Computed values

Crystal & Space group & System & Method & Remark & Result & measured \\
\hline
VCo$_{2}$Si$_{3}$(11$\bar{2}$0) slab & R3m & film thickness 5.6 Å & DFT (r2SCAN) & - & work function Φ 4.6 eV & - \\
Pb$_{3}$S$_{2}$I$_{2}$ & - & (110) thin film, ca. 12 Å thick, in the ordered crystal's own setting, outermost Pb sites occupied by Ge & DFT (PBEsol) & - & average nearest-neighbour interatomic distance 2.721 angstrom; vertical height h between the lowest and highest atoms 10.23 angstrom; nearest-neighbor distance between a substituted site and the rest of the film 2.291 angstrom & - \\
MgTa$_{4}$Rh$_{5}$(101) slab & P4/mmm & film thickness 11.4 Å & MS-PBEl & - & average DOS within approximately ±0.2 eV of the Fermi level 0.743 states/eV per atom & - \\
Sc$_{3}$Pd$_{2}$ & R$\bar{3}$ & W-on-Sc substitution (10-fold site), site fraction 1/18 & r²SCAN-L & doubtful: it includes the strain energy of another functional's geometry & substitutional energy 2.5 eV & - \\
CaBi$_{2}$O$_{4}$(110) slab & Fdd2 & film thickness 8.2 Å & BEEF-vdW & - & calculated band gap 2.0 eV & - \\
CsAsH & C2/m & - & PET-OMAD-S (machine-learned potential) & - & minimum optical phonon frequency ω$_{min}$ at the Γ point (imaginary modes negative) 45.15 1/cm & - \\
cubic TiS2 & Fd-3m & - & DFT (LDA) & - & formation enthalpy -1.5 eV/atom & TiS2 (P-3m1): formation enthalpy -407 kJ/mol (powder, thermochemical tables of Kubaschewski et al.) \\
ordered Ba$_{2}$Si$_{0.5}$Ge$_{0.5}$(11$\bar{2}$0) slab & R$\bar{3}$m & film thickness 13.9 Å & HISS+SOC & - & ionization potential 2.5 eV & - \\
Fe$_{3}$Pt$_{2}$Ni$_{5}$ & P4/mmm & - & DFT (r2SCAN) & - & net magnetic moment μ 1.3 μB/atom & - \\
AuInSb(11$\bar{2}$0) slab & P3m1 & film thickness 8.1 Å & DFT (PBEsol) & doubtful & work function Φ 4.5 eV & - \\
Hf$_{2}$MnAu$_{9}$ & P4/mmm & - & DFT (PBEsol) & - & calculated band gap 0.0 eV & - \\
Ba2NiB2O6 & C2/m & (010) surface, 7.9 Å film & AM05 & - & largest single-site spin moment (m$_{max}$) 1.581 μ_B & - \\
Ti$_{6}$Ga$_{2}$C & P4/mmm & - & DFT (PBEsol) & - & average DOS within approximately ±0.4 eV of the Fermi level 1.012 states/eV per atom & - \\
Rh$_{4}$Co$_{4}$Hg$_{4}$AlGa$_{3}$ & P$\bar{4}$3m & - & DFT (PBEsol) & - & ρ 12.22 g/cm3; average nearest-neighbour interatomic distance 2.647 angstrom; lattice constant a 6.118 angstrom; average distance between Al and its 8 nearest neighbours 2.651 angstrom; average distance between Ga and its 8 nearest neighbours 2.649 angstrom & - \\
trinickel silicide & Pm$\bar{3}$m & - & DFT (PBEsol) & - & lattice constant a 3.461 angstrom & a = 3.506 Å \\
inverse Heusler Mn$_{2}$CoGa(110) slab & F$\bar{4}$3m & film thickness 4.0 Å & PBEsol+SOC & - & average DOS within approximately ±0.2 eV of the Fermi level 0.664 states/eV per atom; largest single-site spin moment (m$_{max}$) 3.716 μ_B; magnitude of the largest atomic orbital magnetic moment 0.061 μ_B & - \\
L12 NbRu$_{3}$ & Pm$\bar{3}$m & - & DFT (PBEsol) & - & average DOS within approximately ±0.2 eV of the Fermi level 1.067 states/eV per atom; Fermi velocity averaged over the Fermi surface 4.977 10⁵ m/s & - \\
YSc$_{3}$In$_{3}$N$_{7}$ & Cm & - & DD-r²SCANH & - & calculated largest E$_{g}$ near the Fermi energy 2.613 eV; calculated HOMO-LUMO gap 2.613 eV & - \\
SrCa$_{5}$O$_{6}$ & C2/m & - & rigid-ion Morse (force field) & - & bulk modulus K 110 GPa & - \\
Ti$_{3}$O$_{4}$ & Fmmm & - & PBEsol+DMFT & - & long-time d-shell moment in the paramagnet (maximum over sites) 0.111 μ_B; largest unscreened (instantaneous) d-shell local moment 1.416 μ_B; quasiparticle mass enhancement 1.309 & - \\
CeAgSi$_{2}$(001) slab & Cmcm & film thickness 6.2 Å & hybrid DFT (HSE06) & doubtful: it includes the strain energy of another functional's geometry & surface energy per unit area 1.2 J/m^2 & - \\
YCu2Si2 & - & (100) film, about 8 Å thick, with Au for the outermost Cu & DFT (LDA) & - & work function Φ 4.4 eV & - \\
rubidium nickel tribromide & P6$_{3}$/mmc & - & WC & not the ground state; doubtful: it includes the strain energy of another functional's geometry & formation enthalpy -1.2 eV/atom & - \\
CrIr & P$\bar{6}$m2 & - & HSEsol & - & average DOS within approximately ±0.4 eV of the Fermi level 0.648 states/eV per atom & - \\